C12H12N4O8P2Zn2 (P21/c): calculated and measured properties

Volume. Calculations give 9.64 Å³/atom with r2SCAN+rVV10. In the lab it is 10.00 Å³/atom (100 K, diffraction).